First-principles data

Q: What does HSE12 give for Sr6ZnBi2 (space group P-62m)?
A: The calculated electronic band gap is 0.00 eV.

Q: What does rev-vdW-DF2 give for the (11-20) surface plane of SrMgPd4Sn2 (space group No. 166) (4.5 Å thick layer)?
A: The workfunction is 3.86 eV.

Task: estimate the PBEsol result for a film with its surfaces parallel to the (001) planes of Sc2GaSn3 (~8 Å thick, indexed on the ordered crystal's axes, outermost Sn replaced by Zn).
Answer: average nearest-neighbor distance 2.901 Å, geometric thickness (center to center of the outermost atoms) 4.298 Å and first-neighbor distance from a substitutional site to the film's host atoms 2.890 Å

Task: estimate the r2SCAN result for MgPd2 (space group No. 62).
Answer: lattice parameter a 5.483 Å, lattice constant b 4.133 Å, unit-cell edge length c 8.098 Å, volumetric mass density 8.584 g cm⁻³, average nearest-neighbor distance 2.672 Å and smallest interatomic separation 2.667 Å
Experimentally, it has a = 5.442, b = 4.167, c = 8.013 Å (powder X-ray diffraction, on the paper's own axes).

Task: estimate the PBEsol result for V7Rh (space group I4/mmm).
Answer: average DOS within approximately ±0.4 eV of the Fermi level 0.972 states/eV per atom

Task: estimate the HSEsol result for the (11-20) surface plane of BaIrAlO6 (space group No. 149) (7.6 Å thick layer) (remark: doubtful: it includes the strain energy of another functional's geometry).
Answer: surface energy γ 0.71 J m⁻²

Task: estimate the PBEsol result for a F atom occupying an O lattice site in AgZn2AlO4 (space group No. 121) (site fraction 1/20).
Answer: calculated gap between the highest occupied and lowest unoccupied levels 0.000 eV

Q: What does PBEsol give for the (100) surface plane of Rb2HgGeSe4 (space group No. 82) (11.6 Å thick layer)?
A: The electron affinity is 3.93 eV.

Task: estimate the r2SCAN+SOC result for Mo8Ru (space group No. 139).
Answer: average DOS within approximately ±0.4 eV of the Fermi level 0.798 states/eV per atom

Task: estimate the HSE06 result for a neutral Zn antisite on the Rh site (next to 2 Ir, 8 Rh and 2 Zn) in IrRh6Zn (space group No. 123) (32-atom supercell).
Answer: average DOS within approximately ±0.4 eV of the Fermi level 0.647 states/eV per atom

Task: estimate the HSE06 result for a Ta atom occupying a Ti lattice site in Ti2MoGe6 (space group No. 21) (site fraction 1/8).
Answer: average DOS within approximately ±0.4 eV of the Fermi level 0.275 states/eV per atom

Q: What does r2SCAN give for Ta3NbRu4 (space group No. 139)?
A: The mean atomic volume is 15.8 Å^3/atom.